Simulation summary

According to PBEsol, Pt3S3TeSe2 [Cm] (+0.8% biaxial strain in the (001) plane) has a longest distance from S to its first shell of neighbours of 2.449 Å and a strain normal to the (001) plane of -0.076 %.
As measured, AgAlTe2 (I-42d) has a volume of 29.31 Å³/atom (diffraction). At the PBEsol level, AgAlTe2 [Amm2] shows a volume of 30 Å³/atom.